Calculated properties

Within r2SCAN, monoclinic Cu2MgAl2Te5 (copper magnesium aluminum telluride) in Cm is found to have a ρ_calc of 4.86 g/cc, an E_compound − E_competing phases of 66 meV/atom and a cohesive energy Ec of 3.29 eV atom⁻¹. Within r2SCAN, tetragonal Ba3Co2Si2F4 in I4/mmm (no spin) is found to have a volume of 19 Å³/atom. Within PBE, monoclinic Tl2Sn2S5 (thallium tin sulfide) in C2/c is found to have an E_form of -0.4 eV atom⁻¹. Sr2EuBiO6 in R-3 was studied in the Hubbard-I limit (on PBEsol, with multiplets scaled to measurement), where its energy to transfer an electron from the filled bands into the 4f shell equals 3.4 eV and its valency of the lanthanide ion within Hubbard-I equals 3. Na4Li11Nb5O20 in I-4 was studied in HSE06, where its calculated bandgap equals 6.6 eV. orthorhombic CaTiN2 (calcium titanium nitride) in Pmmn (no spin) was studied in r2SCAN, where its E_form equals -1.6 eV atom⁻¹. Na2ZnSnS4 in I-4 was studied in HSE06, where its calculated bandgap equals 3.1 eV. As measured, it has a band gap of 3.1 eV (tetragonal). triclinic Li10Ni27Sn3O40 (lithium nickel tin oxide) in P1 was studied in r2SCAN+U, where its E_form equals -1.5 eV atom⁻¹. tetragonal NH4FeS2 in I-42d was studied in r2SCAN, where its E_form equals -0.4 eV atom⁻¹. Within r2SCAN+rVV10, rhombohedral La2CuCrO6 (lanthanum copper chromium oxide) in R-3 is found to have a ρ_calc of 7.00 g/cc and a cohesive energy Ec of 6.12 eV atom⁻¹. Within DD-r2SCANH with spin-orbit coupling, RbScSiO4 in P31c is found to have a minimum direct energy gap less the fundamental gap with the dielectric-dependent hybrid DD-r²SCANH of 0.00 eV. cubic CrFeAs (chromium iron arsenide) in F-43m was studied in r2SCAN, where its net spin moment equals 0.3 Bohr magnetons per atom. trigonal Ca4UTaO9 (calcium uranium tantalum oxide) in P3c1 was studied in r2SCAN (remark: the magnetic order is undecided), where its net spin moment equals 0.1 Bohr magnetons per atom. Be3HCl5 in Cc was studied in r2SCAN+rVV10, where its volume equals 21 Å³/atom. Within r2SCAN+rVV10, PtPoI8 in C2 is found to have a net spin moment of 0.0 Bohr magnetons per atom. orthorhombic Ba4MgZr3O11 (barium magnesium zirconium oxide) in Amm2 was studied in r2SCAN, where its calculated bandgap equals 3.5 eV.